First-principles data

compound; symmetry; case; method; remark; highest Γ-point phonon frequency [cm⁻¹]; measured
orthorhombic Y2CdO4; Cmcm; -; r2SCAN+D3(BJ); without LO-TO splitting; 576; -
GaSe; Fm-3m; -; GGA-PBEsol; without LO-TO splitting; 107; GaSe (ε, P-6m2): highest zone-centre phonon 308 cm⁻¹ (298 K, A1' mode, Raman)
orthorhombic In2CuCa; Cmcm; -; GGA-PBEsol; without LO-TO splitting; 188; -
rhombohedral ZnNa3F6; R3; on the lattice of Na3HgF6; r2SCAN meta-GGA; without LO-TO splitting; 409; -
rhombohedral MoV2HfO6; R3; -; GGA-PBEsol; "doubtful; without LO-TO splitting"; 653; -
tetragonal Ti4Se5; I4/m; -; GFN1-xTB (tight binding); without LO-TO splitting; 215; -
In5AlP6; P3m1; on the lattice of In5AlAs6; PET-MAD-S 1.6 (machine-learned potential); without LO-TO splitting; 395; -
WNi3; I4/mmm; -; GGA-PBEsol; without LO-TO splitting; 269; -
hexagonal Al2PtSc6; P-62m; -; r2SCAN meta-GGA; without LO-TO splitting; 267; -
monoclinic InSBr (indium sulfide bromide); C2/m; -; BEEF-vdW; without LO-TO splitting; 292; -
hexagonal NbTiC2; P-6m2; -; HISS; without LO-TO splitting; 695; -
cubic Al2Sc6BO; Fm-3m; -; GGA-PBEsol; without LO-TO splitting; 582; -
tetragonal Bi2O2Se (bismuth oxyselenide); I4/mmm; +1.5% shear strain between [001] and [110]; PET-MAD-S 1.6 (machine-learned potential); without LO-TO splitting; 427; -
Ga2AlTe3; C2/m; -2.4% uniaxial strain along [010]; r2SCAN+D3(BJ); without LO-TO splitting; 386; -
orthorhombic Zr2Lu3YP6; Amm2; -1.5% biaxial strain in the (010) plane; r2SCAN meta-GGA; without LO-TO splitting; 370; -
cubic ZnPtRhMn; F-43m; -; HSE06 hybrid DFT; without LO-TO splitting; 235; -
tetragonal In2Cu; P4/mmm; -; PET-OMat-S (machine-learned potential); without LO-TO splitting; 170; -
Ga2AlNP2; P3m1; +3% biaxial strain in the (0001) plane; GGA-PBEsol; without LO-TO splitting; 673; -
rhombohedral GeSn9; R3m; -; PET-OMat-S (machine-learned potential); without LO-TO splitting; 200; -
tetragonal GaPt2Mg; P4/mmm; -; PET-OMat-S (machine-learned potential); without LO-TO splitting; 286; -
monoclinic SrAl2O4 (strontium aluminate); C2; +0.75% biaxial strain in the (010) plane; r2SCAN meta-GGA; without LO-TO splitting; 918; -
zinc-blende indium(III) nitride; -; at 5 GPa; r2SCAN meta-GGA; without LO-TO splitting; 484; InN (F-43m): highest zone-centre phonon 457 cm⁻¹ (film, Raman scattering)
MgCu2In2S5; Cm; +4.5% biaxial strain in the (010) plane; GGA-PBEsol; without LO-TO splitting; 340; -
monoclinic CdRbCs2F6; C2/m; -; HSE06 hybrid DFT; "doubtful: the cells may differ in a second way, such as a distortion that only some of them made, so their differences needn't come from the stated change; without LO-TO splitting"; 452; -